Calculated properties

DFT-HSE06 gives Bi substituting for S (site 2 of 5) in Sn3S5Se in P3m1 (1 in 20) (remark: doubtful: the step to a band edge, which was taken from another method's bands, may not hold here) a calculated gap between filled and empty levels of 0.000 eV.
HSE06@PBE gives monoclinic LiBO2 a calculated band gap of 7.48 eV. Measurements on it find an optical gap of 7.56 eV (vacuum-UV transmission cutoff).
DFT-PBEsol predicts that ScInGaN3 in P3m1 has an elastic Debye temperature of 589.0 K.
DFT-r2SCAN gives the neutral Zn vacancy (V_Zn) (next to 1 S and 3 Se) in Zn3SSeTe in P3m1, trigonal (36-atom cell) (remark: doubtful: the moment doesn't fit the electron count, so bands are partly filled on this k-mesh) a net spin moment of the cell of 0.750 μB and a largest spin moment on one atom of 0.080 μB.
DFT (LDA) gives TiCr3Fe4S8 in P-3m1 (remark: not the ground state) a density of states within about 0.4 eV of the Fermi level of 1.025 states/eV per atom and a largest spin moment on one atom of 2.758 μB.
DFT (LDA) gives the (100) surface of MnCoAs in Pmm2 (5.3 Å film) a net moment of 1.37 μB/atom.
DFT-PBEsol predicts that the (0001) surface of TaSi in P63/mmc (9.8 Å film) has a calculated band gap of 0.00 eV.
DFT-PBEsol predicts that Li4TaBiNb2O12 in R3 has an elastic Debye temperature of 531.5 K.
optB88-vdW predicts that a two-dimensional crystal of ordered SnS0.5Se1.5 in Pc, monoclinic (2 layers) has a calculated band gap of 0.89 eV.
DFT (LDA) predicts that a (001)-oriented surface of CoNiSi4 (cobalt nickel silicide) in C2/m, monoclinic (19.3 Å film) has a density of states within about 0.2 eV of the Fermi level of 0.291 states/eV per atom.
PBE0@PBE gives the zinc-blende GaN (110) surface in F-43m, cubic (8.0 Å film) an ionization energy of 7.01 eV. Experiment gives GaN (P63mc) an ionisation energy of 7.5 eV (p-type; sum of electron affinity and band gap).
PBE+U predicts that GaAs in P3m1 has a calculated widest gap near the Fermi level of 0.392 eV and a calculated gap between filled and empty levels of 0.392 eV. Experiment gives GaAs (phase not stated) a band gap of 1.43 eV (near room temperature).
DFT-PBEsol predicts that AlGaAsN in Pmm2, orthorhombic has a volume of 16.0 Å³/atom.
PET-MAD-S 1.6 (machine-learned potential) predicts that Cl substituting for Se (6-fold site) in a sheet of LiSbSe2 (1 in 16) has a substitution energy of -0.80 eV.
DFT-PBE predicts that the (100) surface of ScInN2 in C2/m (6.8 Å film) has an electron affinity of 2.56 eV.
DFT-PBE gives ordered Ba0.25Sr0.75O in Pm-3m, cubic a hole mass (harmonic mean over directions) of 0.893 m_e, a highest zone-centre vibration of the computed cell of 296.1 cm⁻¹ and an energy of mixing from BaO and SrO in the Fm-3m structure of 41.88 meV/atom.
RPBE predicts that the A-type Y2O3 (11-20) surface in P-3m1, trigonal (5.5 Å film) has an ionization energy of 3.53 eV.
rev-vdW-DF2 predicts that Zn on the Si site (Zn_Si) (next to 6 Ni and 3 Pd) in PdNiSi (palladium nickel silicide) in P31m, trigonal (1 in 9) has a density of states within about 0.4 eV of the Fermi level of 0.376 states/eV per atom.
DFT (LDA) gives the neutral Si vacancy (V_Si) (site 3 of 3) in ZrSi5C6 in R3, rhombohedral (24-atom cell) (remark: doubtful: the moment doesn't fit the electron count, so bands are partly filled on this k-mesh) a net spin moment of the cell of 1.36 μB and a largest spin moment on one atom of 0.451 μB.
DFT-PBEsol gives a (100)-oriented surface of TiSe (titanium selenide) in Pnma, orthorhombic (6.4 Å film) a mean distance to the nearest neighbour of 2.485 Å, a distance between the film's outermost nuclei of 6.660 Å and a shortest distance between two atoms of 2.446 Å.
DFT-PBE predicts that the Na4SbVAs4 (010) surface in I222, orthorhombic (10.5 Å film) has a work function of 3.72 eV.
WC predicts that the ordered In0.5Ga0.5N (11-20) surface in P3m1, trigonal (5.0 Å film) has an electron affinity of 4.56 eV.
DFT-PBE predicts that a (110) slab of intermetallic AlNi (about 10 Å thick, with W for the outermost Al) has a work function of 4.70 eV.
PBE0@PBE gives the ordered Cd0.5Zn0.5Te (11-20) surface in P3m1, trigonal (4.4 Å film) a calculated band gap of 3.90 eV.